Computed values

Compound  Space group  System  observed  Functional  Result
Li6CoSb2  P-62m  -  -  PBEsol  density 3.654 g/cm³; mean distance to the nearest neighbour 2.726 Å; lattice constant a 7.787 Å; lattice constant c 2.978 Å; mean distance from the Sb site to its 11 nearest neighbours 2.905 Å
Co3 Pd1 Si4  R3  -  -  SevenNet-l3i5 (machine-learned potential)  formation energy -0.53 eV per atom
wurtzite ZnSe  P63mc  -1.5% biaxial strain in the (0001) plane  unstrained ZnSe (F-43m): electron mass = 0.16 m_e (zone-centre band edge, estimated for 0 K)  PBE  mean electron effective mass 0.10 electron masses
C3 Si2 Sn1  P3m1  biaxially strained by -3% in the (0001) plane  -  RPBE+D3  energy relative to the unstrained cell 31.70 meV/atom; mean in-plane stress, positive in tension -13.77 GPa
Cr1 O4 Ta1  Cmmm  -  -  PBE  density 7.411 g/cm³; mean distance to the nearest neighbour 1.996 Å; lattice constant a 6.519 Å; lattice constant b 6.640 Å; lattice constant c 3.074 Å; mean distance from the Ta site to its 6 nearest neighbours 2.003 Å
CdMnSeTe  R3m  spins ferromagnetic  -  r²SCAN  volume 30.1 Å³ per atom
γ-Nb₄N₃  I4/mmm  -  -  PBE  density of states within about 0.2 eV of the Fermi level 0.388 states/eV per atom
Ni  Fm-3m  spins alternating (001) planes  Ni (Fm-3m): ordered moment = 0.62 μB (for Ni, neutron scattering)  PBEsol  largest spin moment on one atom 0.000 μB; energy relative to the ferromagnetic start 50.36 meV per Ni atom
As2 S3 Y4  P6̄m2  -  -  MACE-MPA-0+D3(BJ) (machine-learned potential)  lowest optical phonon at the zone centre (negative if imaginary) -43.94 cm⁻¹
Ca1 O2 Sr1  R3̄m  under an applied pressure of 4 GPa  -  CHGNet 0.3.0 (machine-learned potential)  volume 15.2 Å³ per atom
Au2 Co1 Cu1  C2/m  under an applied pressure of 3 GPa  -  r²SCAN  density of states within about 0.2 eV of the Fermi level 0.479 states/eV per atom; spin polarisation near the Fermi level -49.13 %; largest spin moment on one atom 2.059 μB
Br1 P1 W1  P6̄m2  -  -  PBE+D3(BJ)  formation energy 0.11 eV per atom